Computed values

Co4 Ge1 O8 Ti1 (No. 8) was studied in PBE+U, where its volume equals 10.8 Å³/atom.
As measured, Ga0.5In0.5As (alloy, F-43m) has a band gap of 0.72 eV (polycrystal, 300 K, direct, n = 5e16 to 2.5e18 cm-3, photoconductivity). Within HSE06, InGaAs2 (P3m1) is found to have a calculated smallest direct gap of 0.161 eV.
Within PBEsol, BiRuO3 (R3c) (+1.5% biaxial strain in the (0001) plane) is found to have a lattice constant a of 5.820 Å, a lattice constant c of 12.22 Å, a density of 9.951 g/cm³, a mean distance to the nearest neighbour of 2.114 Å, a shortest distance from Ru to its first shell of neighbours of 2.046 Å and a longest distance from Ru to its first shell of neighbours of 2.068 Å.
Experimentally, Fe0.5Pd0.5 (alloy, Fm-3m) has a saturation moment per atom of 1.604 μB. Within PBE, FePd (iron palladium) (No. 166) is found to have a magnetic moment of 1.62 μB/atom.
Al4 Cu1 Ni3 (No. 123) was studied in EAM (force field), where its elastic constant C11 equals 142.8 GPa, its elastic constant C12 equals 17.64 GPa, its elastic constant C13 equals 76.10 GPa, its elastic constant C33 equals 68.36 GPa and its elastic constant C44 equals 62.09 GPa.
N4 Ta1 W3 (No. 25) was studied in SevenNet-0 (machine-learned potential), where its lowest optical phonon at the zone centre (negative if imaginary) equals -32.87 cm⁻¹.
Within HSE06, Mn1 Mo1 P2 (No. 187) (under an applied pressure of 3 GPa) is found to have a largest spin moment on one atom of 2.625 μB.
Within PBE, S3 Se2 Zn5 (No. 8) (uniaxially strained by +2% along [001]) is found to have an electron effective mass of 0.13 m_e.